Compound & Space group & System & Functional & Remark & Result & experimental value \\
\hline
hafnium indium nitride (Hf$_{3}$InN$_{4}$) & Pm$\bar{3}$m, No. 221 & - & LDA & - & electronic density of states near the Fermi level (within about 0.4 eV) 0.265 states/eV per atom; mixing enthalpy with respect to Fm$\bar{3}$m HfN and Fm$\bar{3}$m InN 150.6 meV per atom & - \\
AcCuF6 & C2/m & at 10 GPa & SevenNet-0 (machine-learned potential) & - & maximum zone-centre phonon frequency ω$_{max}$ of the modelled cell 576.3 1/cm & - \\
wurtzite beryllium oxide & P6$_{3}$mc, No. 186 & +3.6% [1$\bar{1}$00] uniaxial strain, lateral dimensions fixed & TASK & - & theoretical smallest direct gap 9.467 eV & unstrained BeO (wurtzite, P63mc): band gap = 10.6 eV \\
Mn4Pd3Fe & P4/mmm & - & PET-OMat-S (machine-learned potential) & - & formation enthalpy -0.1 eV/atom & - \\
TiMnRu2 & P4/mmm & - & AM05 & - & theoretical band gap 0.0 eV & - \\
ordered BeSnP$_{1.5}$Sb$_{0.5}$ & C2, No. 5 & - & TASK & - & effective mass of electrons 0.32 m₀ & - \\
W2Mo2Si7Ge & I4mm & at 3 GPa & optPBE-vdW & - & volume per atom 14 A^3/atom & - \\
lithium sodium indium chloride (Li$_{2}$NaInCl$_{6}$) & R3, No. 146 & biaxially strained by -2.4% in the (10$\bar{1}$0) plane, cell otherwise fixed & r2SCAN & - & elastic strain energy 5.492 meV per atom; direction-averaged in-plane stress σ$_{ip}$ (positive for tension) -1.766 GPa & - \\
Ru$_{3}$Ga intermetallic & Fm$\bar{3}$m, No. 225 & - & LDA & - & minimum optical phonon frequency ω$_{min}$ at the Γ point (imaginary modes negative) 190.5 1/cm & - \\
Sr$_{2}$K$_{2}$NiO$_{2}$Se$_{2}$ & I4/mmm, No. 139 & - & PBEsol+SOC & - & electronic density of states near the Fermi level (within about 0.2 eV) 0.519 states/eV per atom; largest on-site spin moment 0.921 μB; maximum magnitude of the site-projected orbital moment 0.159 μB & - \\
Mg$_{3}$Hg$_{3}$Se$_{2}$S$_{4}$ & Cm, No. 8 & - & OFR2 & - & theoretical band gap 1.0 eV & - \\
zirconium vanadium iodide (ZrVI$_{6}$) & P$\bar{3}$1m, No. 162 & 2 GPa & LDA & not the ground state & theoretical band gap 0.0 eV & - \\
zinc-blende BeS & F-43m & - & rVV10 & - & volume per atom 15 A^3/atom & - \\
YZn6Sb & P4/mmm & - & HISS & - & volume per atom 19 A^3/atom & - \\
MgTlO6I & P312 & - & HSE06 & - & formation enthalpy -0.9 eV/atom & - \\
MgScIrPt & F-43m & - & HSE06 & doubtful: it includes the strain energy of another functional's geometry & formation enthalpy -1.0 eV/atom & - \\
ordered InAs$_{0.8}$Sb$_{0.2}$ & I$\bar{4}$m2, No. 119 & - & PET-OMAD-S (machine-learned potential) & - & formation enthalpy -0.2 eV/atom & - \\
CaCP$_{2}$ & R$\bar{3}$m, No. 166 & - & LDA & doubtful & effective mass of electrons 0.19 m₀ & - \\
ordered Ag$_{2}$ZnSiSe$_{1.5}$S$_{2.5}$ & P1, No. 1 & +4.5% [100] uniaxial strain, lateral dimensions fixed & PBEsol & - & elastic strain energy 15.47 meV per atom; uniaxial tensile stress (negative in compression) 4.996 GPa & - \\
Y3Ga5O4 & C2 & - & r2SCAN+D3(BJ)-ATM & - & electronic density of states near the Fermi level (within about 0.4 eV) 0.270 states/eV per atom & - \\
LaSc2Mg3 & P4/mmm & - & HSE06 & - & volume per atom 26 A^3/atom & - \\
BaAu3Si & I4mm & - & OFR2 & - & theoretical band gap 0.0 eV & - \\
MgNi3B & Pm-3m & - & LAK & - & volume per atom 12 A^3/atom & - \\
V$_{2}$AgGa intermetallic & P4/mmm, No. 123 & - & r2SCAN+SOC & - & electronic density of states near the Fermi level (within about 0.2 eV) 0.864 states/eV per atom; ⟨v$_{F}$⟩ 3.302 10⁵ m/s & - \\